DFT results

compound; space group; case; expt.; method; result
tetragonal WSi2; I4/mmm; -; -; DFT (LDA); density of states within about 0.2 eV of the Fermi energy 0.102 states/eV per atom
gallium(III) antimonide; I-4m2; (100) surface, 8.3 Å thick; -; DFT-PBE; density of states within about 0.2 eV of the Fermi energy 0.386 states/eV per atom
MoReS4; Pm; nanosheet, 1L; -; PBE+SOC; density of states within about 0.2 eV of the Fermi energy 0.500 states/eV per atom
Cu; -; (110) film, about 8 Å thick, with Au for the outermost Cu; -; DFT-PBE; density of states within about 0.2 eV of the Fermi energy 0.293 states/eV per atom
HfN3TiZr; Imm2; (010) surface, 9.0 Å thick; -; DFT-PBE; density of states within about 0.2 eV of the Fermi energy 0.467 states/eV per atom
TaWN2; Imm2; (100) surface, 5.8 Å film; -; DFT-PBEsol; density of states within about 0.2 eV of the Fermi energy 0.607 states/eV per atom
CN2Zr3; P-3m1; (10-10) surface, 8.5 Å thick; -; DFT (LDA); density of states within about 0.2 eV of the Fermi energy 0.336 states/eV per atom
titanium monosulphide; -; (10-10)-oriented film, around 8 angstroms thick, outermost sulfur swapped out for tellurium; -; DFT-PBE; "density of states within about 0.2 eV of the Fermi energy 1.001 states/eV per atom; spin polarization near the Fermi level 18.66 %; maximum site-projected spin moment 0.586 μB"
Li2MgTl; Fm-3m; (110) surface, 7.1 Å thick; -; optB86b-vdW; density of states within about 0.2 eV of the Fermi energy 0.375 states/eV per atom
Ge2HfSi4Ta2; C222; (001) surface, 20.1 Å thick; -; optB86b-vdW; density of states within about 0.2 eV of the Fermi energy 0.432 states/eV per atom
Ge3LaRh; I4mm; (100) surface, 8.8 Å thick; -; LDA+SOC; density of states within about 0.2 eV of the Fermi energy 0.495 states/eV per atom
BaMn2P2; I4/mmm; -; ordered moment = 4.2 μB (ThCr2Si2-type tetragonal, powder, for Mn, neutron diffraction); DFT-PBE; "density of states within about 0.2 eV of the Fermi energy 0.625 states/eV per atom; spin polarization near the Fermi level -37.82 %; maximum site-projected spin moment 1.574 μB"